Simulation summary

## B3 aluminum arsenide, -3% uniaxial deformation along [111]
PBE results
calculated smallest direct gap: 1.649 eV
experiment: unstrained AlAs (F-43m): smallest direct gap = 3.1 eV (300 K, at Gamma)

## ScAlN2 (R3m), +1% uniaxial strain along [1-100], other dimensions held
PBEsol results
mean distance to the nearest neighbour: 1.952 Å
shortest distance from Al to its first shell of neighbours: 1.899 Å
longest distance from Al to its first shell of neighbours: 1.982 Å

## alpha-LiGaO2 (R-3m), on the lattice of LiRhO2
HSE06@PBE results
calculated smallest direct gap: 4.696 eV
experiment: unstrained LiGaO2 (Pna21): band gap = 5.6 eV (powder, optical band gap)

## IrSe2 (iridium diselenide) (P42/mnm)
PBE results
calculated band gap: 0.00 eV
experiment: IrSe2 (Pnma): optical gap = 1.0 eV (300 K, direct, approximate)

## Fe2SeS3 (Pm)
PBE results
volume: 14.3 Å³/atom

## chalcopyrite lithium indium telluride
LDA results
energy of formation: -0.59 eV/atom

## MoNb2N3 (P-6m2)
PBEsol results
volume: 10.4 Å³/atom

## ZrO2 (P42/nmc), +3% uniaxial strain along [110], other dimensions held
rigid-ion Morse (force field) results
remark: doubtful
energy relative to the unstrained cell: 19.76 meV/atom
uniaxial stress, positive in tension: 18.72 GPa

## zinc-blende gallium phosphide (F-43m), at a pressure of 0.5 GPa
PBE+D3 results
remark: doubtful
hole mass (harmonic mean over directions): 0.209 m_e
experiment: GaP (sphalerite, F-43m) at ambient pressure: hole mass = 0.67 m_e

## galena (lead sulfide) (Fm-3m), relaxed from the rocksalt structure
PBEsol results
longitudinal speed of sound in a polycrystal: 3.677 km/s
transverse speed of sound in a polycrystal: 2.072 km/s
elastic Debye temperature: 232.7 K
experiment: longitudinal speed of sound = 3460 m/s (NaCl type), transverse speed of sound = 1900 m/s (300 K, ultrasonic pulse-echo), Debye temperature = 229 K (rock salt, 300 K)

## GaAl2AsP2 (P3m1)
HSE06@PBE results
calculated band gap: 2.07 eV

## Al2GaN3 (I4/mmm), (100) biaxial strain, ε = -0.75%
r²SCAN results
volume: 8.5 Å³/atom